Calculated properties

Formula  Symmetry  Case  Method  Remark  Result  lab value
HfZr$_{2}$GeO$_{8}$  Pmm2  -  GGA-PBE  -  heat of formation -2.86 eV per atom  -
PbSb$_{2}$Te$_{4}$  R-3m  +4.5% biaxial strain in the (0001) plane  rev-vdW-DF2  -  elastic strain energy 24.30 meV/atom; average of the two in-plane principal stresses (tension taken as positive) 2.508 GPa  -
ordered LaTa$_{0.5}$Nb$_{0.5}$O$_{4}$  P2  -  r²SCAN  -  harmonic mean of the directional hole effective masses 1.936 m0  -
ScSr$_{2}$NbO$_{6}$  P4/mmm  -  GGA-PBEsol  -  elastic stiffness constant C$_{33}$ 305.3 GPa; elastic stiffness constant C$_{44}$ 64.98 GPa  -
AlCu  P6$_{3}$/mmc  -  EAM (force field)  doubtful: it relaxed to a cell whose proportions differ from the given one's by over 8%  atomic volume 14.4 Å³/atom  AlCu (C2/m): volume = 14.03 Å³/atom (diffraction)
CdZn3S2Te2  P-4m2  +1.6% biaxial strain in the (001) plane, other dimensions held  LDA  doubtful  harmonic mean of the directional hole effective masses 0.221 m0  -
In$_{2}$NAs  P3m1  -0.5% biaxial strain in the (0001) plane  MACE-MPA-0 (machine-learned potential)  -  elastic strain energy 0.421 meV/atom; average of the two in-plane principal stresses (tension taken as positive) -0.614 GPa  -
NaLiSbNbO$_{6}$  R3  -  GGA-PBE  -  harmonic mean of the directional hole effective masses 5.366 m0  -
YInSi$_{2}$O$_{7}$  C2  -  GGA-PBE  -  atomic volume 12.8 Å³/atom  -
ordered Mg$_{0.75}$Zn$_{0.25}$S  Pm-3m  -2.25% biaxial strain in the (001) plane  RPBE  doubtful  lowest Γ-point phonon frequency excluding acoustic modes (imaginary reported as negative) -73.22 1/cm  -
ordered Cd$_{0.5}$Zn$_{0.5}$O  R-3m  -  GGA-PBEsol  -  atomic volume 11.2 Å³/atom  -
ZnSe  -  -  GGA-PBE  -  atomic volume 23.8 Å³/atom  volume = 22.76 Å³/atom (diffraction)
ordered SrZr$_{0.5}$Ti$_{0.5}$O$_{3}$  Fm-3m  -1% biaxial strain in the (111) plane  r²SCAN  doubtful  harmonic mean of the directional hole effective masses 1.228 m0  -
ordered Ge$_{0.1}$Si$_{0.9}$  R3m  -0.8% uniaxial strain along [0001]  Tersoff (force field)  -  atomic volume 20.2 Å³/atom  -
FeGa$_{3}$  P4$_{2}$/mnm  +2.4% biaxial strain in the (001) plane  LDA  -  harmonic mean of the directional hole effective masses 0.781 m0  -
CsGeClI$_{2}$  Pmmm  -  GGA-PBE  -  harmonic mean of the directional hole effective masses 0.407 m0; G$_{Hill}$ 9.17 GPa; Hill-averaged Young's modulus 23.50 GPa; Hill-averaged Poisson ratio 0.281; v$_{L}$ (polycrystal) 2.681 km/s  -